DFT results

* Sr4MnTi3O12 (R-3m): r2SCAN+U largest site-resolved magnetic moment 2.56 μB, magnetization 0.00 T, E(lowest non-FM order) − E(FM) -9 meV per magnetic atom
* (010)-oriented BeB2C2 surface (#59): r²SCAN specific surface energy 1.02 J/m2
* wurtzite GaSb (#186): r²SCAN elastic shear modulus 35 GPa, Young's modulus (Y) 85 GPa [lab value: GaSb (F-43m): shear modulus = 34.2 GPa (isotropic average of measured elastic constants); GaSb (cubic, F-43m): Young's modulus = 76 GPa (298 K)]
* CuGa2AsS2 (#119): r²SCAN lattice thermal conductivity along the most conductive direction at room temperature (BTE, r2SCAN) 11.43 W/m·K, lattice thermal conductivity enhancement on isotopic purification at room temperature (r2SCAN) 0.75 %
* MgO (Fm-3m): r2SCAN+U+rVV10 κ_ph,a (300 K, r2SCAN+U BTE) 62.62 W/m·K, b-axis lattice thermal conductivity κ_l at room temperature from Boltzmann transport theory at the r²SCAN+U level 62.62 W/m·K, phonon thermal conductivity in the c direction at room temperature from the BTE with r2SCAN+U force constants 62.62 W/m·K, four-phonon contribution to the total scattering rate of heat-carrying phonons at room temperature (BTE, r2SCAN+U) 9.9 %, phonon mean free path at 50% cumulative lattice thermal conductivity at room temperature (BTE, r2SCAN+U) 44.7 nm, orientation-averaged κ_ph at room temperature with all elements monoisotopic (Boltzmann transport, r2SCAN with a Hubbard U correction) 72.27 W/m·K [lab value: thermal conductivity = 36 W/(m K) (cubic), thermal conductivity = 60 W/(m K) (295 K)]
* BaPt(BO3)2 (#148): AMSET (on r2SCAN's bands) photodiode electron mobility μ_n 2.6 cm² V⁻¹ s⁻¹, mobility μ_p of holes in the photodiode material 0.8 cm² V⁻¹ s⁻¹
* PrGaO3 (#167): Boltzmann equation in the hybrid HSE06 proportion of lattice thermal conductivity due to interband phonon tunnelling at room temperature (Boltzmann transport, HSE06) 20.87 %, lattice thermal conductivity anisotropy ratio κ_max/κ_min at room temperature (BTE, HSE06) 1.03, lattice contribution to the thermal conductivity at room temperature, minimized over direction (Boltzmann equation, HSE06 hybrid functional) 2.82 W/m·K, average phonon broadening relative to mode frequency at room temperature from the BTE with the HSE06 hybrid functional 6.81 %, direction-averaged lattice thermal conductivity κ_lat at room temperature from the HSE06 phonon BTE 2.85 W/m·K, average lattice thermal conductivity at room temperature for a grain size of 20 nm (HSE06) 2.2 W/m·K
* half-Heusler LiMgSb (F-43m): r²SCAN formation energy per atom -0.70 eV per atom